| Crystal | Symmetry | System | experimental value | Functional | Remark | Result |
|---|---|---|---|---|---|---|
| lithiophilite (lithium manganese phosphate) | - | [001] axis strained uniaxially by -3% | unstrained LiMnPO4 (olivine, Pnma): ordered moment = 4.29 μB (for Mn) | DFT (r2SCAN) | not the ground state | maximum atom-resolved spin moment 4.571 μB |
| SnZnO2 | R-3m | - | - | r2SCAN+rVV10 | - | calculated band gap 0.00 eV |
| Nb6AlSb | Pm-3, #200 | - | - | DFT (PBEsol) | - | E_f -0.21 eV/atom |
| Sc2AlP3 | P-6m2 | - | - | DFT (PBE) | - | D_calc 3.164 g/cm3; mean nearest-neighbour distance 2.626 Å; a 3.684 Å; unit-cell parameter c 9.368 Å; mean distance between the phosphorus site and the 6 closest atoms 2.639 Å |
| Cd2SnGeO6 | R3, #146 | at 8 gigapascals | - | B3LYP | - | calculated minimum direct band gap 3.033 eV |
| CrMoC2 | P4/mmm, #123 | with the lattice vectors of CrTaC2 | - | DFT (PBE) | - | calculated band gap 0.00 eV |
| Hf3VCN3 | Amm2 | - | - | DFT (PBE) | - | distance from V to its farthest first-shell neighbor 2.303 Å |
| YRu3Si2 | P6/mmm, #191 | - | - | revPBE | - | calculated band gap 0.00 eV |
| 2H-tungsten diselenide | - | [0001] axis strained uniaxially by -3.6% | - | GFN1-xTB (tight binding) | - | strain energy 7.323 meV atom⁻¹; uniaxial stress (+ tensile, − compressive) -3.876 GPa |
| YAl3O6 | R3, #146 | - | - | DFT (PBEsol) | - | E_f -3.21 eV/atom |
| NbAl | P-6m2, #187 | - | - | DFT (PBEsol) | - | lowest zone-centre optic mode frequency (negative when imaginary) 177.1 cm-1 |
| MoCo2 | Fd-3m, #227 | +2.4% (001) biaxial strain | - | r2SCAN+rVV10 | - | calculated band gap 0.00 eV |
| WTiS2Te2 | P-6m2, #187 | - | - | PBE+D3(BJ) | - | E_f -0.67 eV/atom |
| TaBiV2O10 | P4, #75 | - | - | SevenNet-l3i5 (machine-learned potential) | - | bulk modulus B_0 29 GPa |
| RbH | Fm-3m | on the lattice of KH | - | AM05 | - | m_h* (harmonic average over directions) 0.664 m_e |
| ordered Zr0.5Ti0.5S2 | P-3m1, #164 | +2% (0001) biaxial strain | - | DFT-LDA | - | V/N 19.9 Å³ per atom |
| tungsten sulfoselenide | Cm, #8 | biaxially strained by +2% in the (001) plane, cell otherwise fixed | - | PET-OMAD-S+D3(BJ) (machine-learned potential) | - | strain energy 12.66 meV atom⁻¹; mean in-plane normal stress in the tension-positive convention 5.544 GPa |
| Al4TeSe2S | P3, #143 | - | - | optB88-vdW | - | calculated minimum direct band gap 1.277 eV |
| silver tantalate | Cmcm, #63 | - | - | DFT (PBE) | - | Debye temperature Θ_D from the average sound velocity 181.3 K |
| WMo2N3 | P-6m2, #187 | - | - | PET-MAD-S 1.6 (machine-learned potential) | - | V/N 10.0 Å³ per atom |
| WMoS4 | R3m | +0.75% biaxial strain in the (0001) plane | Mo0.5W0.5S2 (R3m): band gap = 2.2 eV (nanostructure, 1 layer, 295 K, scanning tunnelling spectroscopy) | GFN1-xTB (tight binding) | doubtful: it relaxed to a cell whose proportions differ from the given one's by over 8% | calculated band gap 0.80 eV |
| BaSrZr2O6 | I-42m, #121 | - | - | DFT (PBEsol) | - | conduction-band effective mass 0.69 m_e |
| Cd3HgZn2Se6 | P3m1, #156 | - | - | PET-MAD-S 1.6+D3(BJ) (machine-learned potential) | - | lowest zone-centre optic mode frequency (negative when imaginary) 19.29 cm-1 |
| ZnCdIn4O8 | F-43m | - | - | PBE+D3(BJ) | doubtful: it includes the strain energy of another functional's geometry | E_f -1.53 eV/atom |